Simulation summary

Q: What does M05-2X give for SrCaLi2P2 (strontium calcium lithium phosphide) [P-3m1, #164]?
A: The theoretical smallest direct gap is 4.328 eV.

Task: estimate the SevenNet-l3i5 (machine-learned potential) result for CaSnS2 (calcium tin sulfide) [P4/mmm, #123] (remark: without LO-TO splitting).
Answer: top optical phonon 203 cm-1

Q: What does DFT-LDA give for Y2Zn2Te (yttrium zinc telluride) [P-6m2, #187]?
A: The theoretical band gap is 0.0 eV.

Experimentally, unstrained BaSi2 (P-3m1) has a volume of 25.20 Å³/atom (diffraction).
Q: What does r2SCAN meta-GGA give for BaSi2 [P4332] (+2% biaxial strain in the (111) plane)?
A: The volume is 26 Å³/atom.

Q: What does PET-OMat-S (machine-learned potential) give for Sc2GaSi2 (scandium gallium silicide) [P4/mbm, #127]?
A: The shear modulus (Hill average) is 31.63 GPa, the Young's modulus (Hill average) is 84.87 GPa, the elastic constant C11 is 98.66 GPa, the elastic constant C12 is 91.09 GPa, the elastic constant C13 is 65.67 GPa and the elastic constant C33 is 168.2 GPa.

Q: What does rVV10 give for BeMgSn2P4 (beryllium magnesium tin phosphide) [I-42m, #121] (remark: without LO-TO splitting)?
A: The top optical phonon is 513 cm-1.

Q: What does GFN1-xTB (tight binding) give for SiGe [Imm2, #44]?
A: The volume is 23 Å³/atom.

Task: estimate the HSE06 hybrid DFT result for Sr2CuS3 (strontium copper sulfide) [Immm, #71].
Answer: theoretical band gap 0.0 eV

Task: estimate the r2SCAN meta-GGA result for Ga2S2Se [Imm2].
Answer: volume 23 Å³/atom

Q: What does r²SCAN+SOC give for the Zr-Ag-Al-Ga compound Zr4Ag4Al3Ga [Imm2, #44]?
A: The density of states within about 0.4 eV of the Fermi level is 0.597 states/eV per atom.

Task: estimate the AM05 result for the Mg-La-Ag compound Mg4LaAg [P4/mmm, #123] (remark: doubtful).
Answer: density of states within about 0.2 eV of the Fermi level 0.566 states/eV per atom

Task: estimate the DFT (PBEsol) result for η-Sn4Au [Ccce, #68] (-0.8% equibiaxial strain in (010)).
Answer: density of states within about 0.2 eV of the Fermi level 0.432 states/eV per atom, energy relative to the unstrained cell 0.612 meV/atom and mean in-plane stress, positive in tension -0.565 GPa

As measured, PtF4 (Fdd2) has a = 9.284, b = 9.59, c = 5.712 Å (293 K, diffraction, on the paper's own axes) and a density of 7.08 g/cm³.
Task: estimate the DFT (PBEsol) result for PtF4 (platinum fluoride) [Fdd2, #43].
Answer: lattice constant a 9.316 Å, lattice constant b 9.480 Å, density 6.919 g/cm³ and mean distance to the nearest neighbour 1.914 Å

Q: What does RPA@r²SCAN give for the Sc-Ti compound ScTi [Pmma, #51]?
A: The energy of mixing from Ti and Sc in the P63/mmc structure is 69.89 meV/atom.

In experiments on ZnCN2 (I-42d), the band gap is 4.32 eV (indirect gap).
Task: estimate the HSE06 hybrid DFT result for ZnCN2 [I-42d].
Answer: theoretical band gap 4.9 eV

Task: estimate the HSE06 hybrid DFT result for W5TaN6 (tungsten tantalum nitride) [P3m1, #156].
Answer: density of states within about 0.4 eV of the Fermi level 0.550 states/eV per atom

In the lab, SiC (P63mc) shows a band gap of 3.2 eV (2H).
Task: estimate the optB88-vdW result for wurtzite SiC.
Answer: theoretical band gap 2.5 eV

Q: What does HSE06 hybrid DFT give for Rh3Ni2 [C2/m]?
A: The density of states within about 0.2 eV of the Fermi level is 0.849 states/eV per atom.

Task: estimate the r2SCAN meta-GGA result for GeSb [Fm-3m, #225].
Answer: theoretical band gap 0.0 eV

Experimentally, unstrained NiTiO3 (R-3) has an ordered moment of 2.25 μB (powder, for Ni, neutron diffraction).
Task: estimate the r2SCAN meta-GGA result for ilmenite NiTiO3 [R-3] (+4.5% uniaxial strain along [1-100], other dimensions held) (remark: not the ground state).
Answer: largest spin moment on one atom 1.670 μB, energy relative to the unstrained cell 20.85 meV/atom and uniaxial stress, positive in tension 14.32 GPa

Q: What does DFT (PBEsol) give for CaSnN2 [P4/nmm]?
A: The lowest optical phonon at the zone centre (negative if imaginary) is 48.57 cm⁻¹.

Task: estimate the DFT (PBEsol) result for SrBaN6Cl2 [Pm, #6].
Answer: volume 18 Å³/atom

Q: What does r2SCAN meta-GGA give for the Ba-Cu-Sn compound BaCuSn3 [I4mm, #107] (remark: without LO-TO splitting)?
A: The top optical phonon is 166 cm-1.

Task: estimate the DFT (PBEsol) result for the Au-Ag-In compound AuAg2In [Pmmm, #47].
Answer: density of states within about 0.2 eV of the Fermi level 0.281 states/eV per atom, mean Fermi velocity 12.36 10⁵ m/s, shear modulus (Hill average) 25.68 GPa, Young's modulus (Hill average) 71.73 GPa, elastic constant C11 137.3 GPa and elastic constant C12 120.5 GPa

Task: estimate the PET-OMat-S (machine-learned potential) result for the Sr-Au-Ag compound SrAuAg [P-6m2, #187].
Answer: shear modulus (Hill average) 15.20 GPa, Young's modulus (Hill average) 40.79 GPa, elastic constant C11 82.61 GPa, elastic constant C12 59.01 GPa, elastic constant C13 27.73 GPa and elastic constant C33 40.87 GPa

Task: estimate the r2SCAN meta-GGA result for Hf2S [P63/mmc] (+1.5% biaxial strain in the (0001) plane, other dimensions held).
Answer: mean distance to the nearest neighbour 2.648 Å, shortest distance from S to its first shell of neighbours 2.648 Å and longest distance from S to its first shell of neighbours 2.648 Å

Q: What does DFT (PBEsol) give for InAlO3 (indium aluminum oxide) [R3m, #160] (remark: doubtful)?
A: The hole mass (harmonic mean over directions) is 1.472 m_e.

Task: estimate the DFT-LDA result for Cu2CdSnTe4 (copper cadmium tin telluride) [I-42m, #121].
Answer: energy of formation -0.2 eV/atom

Task: estimate the DFT (PBEsol) result for PbSi3CGe3 [Pmm2] (+2.4% biaxial strain in the (100) plane).
Answer: volume 21 Å³/atom

Q: What does DFT (PBEsol) give for In2Si2S3O3 [P1, #1]?
A: The static permittivity is 12.

Task: estimate the r²SCAN+D3(BJ) result for AuTi4C2S [P-6m2, #187] (in the unit cell of V4AuC2S).
Answer: density of states within about 0.2 eV of the Fermi level 0.588 states/eV per atom

Task: estimate the r2SCAN meta-GGA result for Al2CS [P-4m2].
Answer: volume 15 Å³/atom